Simulation summary

With Boltzmann equation in the hybrid HSE06, we obtain for NiSeO4 (Cmcm) (temperature: 300) (remark: without scattering by spins) a direction-averaged lattice thermal conductivity κ_lat at 300 K from the HSE06 phonon BTE of 8.02 W/(m·K), a smallest principal value of the HSE06 BTE lattice thermal conductivity tensor at 300 K of 6.55 W/(m·K) and a ratio of κL along the most conductive direction to that along the least conductive at 300 K (Boltzmann transport, HSE06) of 1.45.
With r²SCAN, we obtain for K2Zn6O7 (P42/mnm) a volume per atom of 13.0 A^3/atom. When K2Zn6O7 (P42nm) is measured, the volume is 13.20 Å³/atom (diffraction).
With r2SCAN with the coupling to phonons, we obtain for B2 YCd (Pm-3m) a γ (r2SCAN, with SOC correction if any) of 5.13 mJ/(mol K²).
With an optimally tuned hybrid with spin-orbit coupling, we obtain for CuZn2GaTe4 (I-42m) a calculated band gap of 1.80 eV.
With r2SCAN+U, we obtain for RaCaCu2O4 (radium calcium copper oxide) (P4/mmm) a largest site-resolved magnetic moment of 0.53 μ_B, a μ_0M_s of 0.00 T and a magnetic energy difference ΔE = E_other − EFM (lowest-energy other order) of -119 meV per magnetic atom.
With HSE06, we obtain for Ca2In2S5 (calcium indium sulfide) (P-3m1) a calculated band gap of 1.67 eV.
Calculations on NiTiTeO6 (P-31c) with r2SCAN+U yield a compression modulus of 150 GPa.
With r²SCAN, we obtain for SrBi3O7 (strontium bismuth oxide) (Pnma) a ΔHf of -1.40 eV atom⁻¹.
Calculations on TlFeMo2O8 (thallium iron molybdenum oxide) (Pnma) with r2SCAN+U yield a ΔHf of -1.80 eV atom⁻¹.
With r2SCAN with independent particles and HSE06's gap, at long wavelengths, we obtain for ZnGa2GeN4 (I-42m) a Δn(ω→0) in the IPA of 0.001 and a zero-frequency IPA refractive index n(0) of 2.23.
Calculations on B2 zirconium cobalt with time-dependent r2SCAN yield an energy loss at the strongest EEL peak by time-dependent density functional theory of 18.3 eV.
Calculations on ordered Mg0.75Zn0.25S (Pmn2_1) (temperature: 300) with HSE06 yield a HSE06 lattice thermal conductivity κ_lat in the c direction at 300 K from the phonon Boltzmann equation of 14.43 W/(m·K).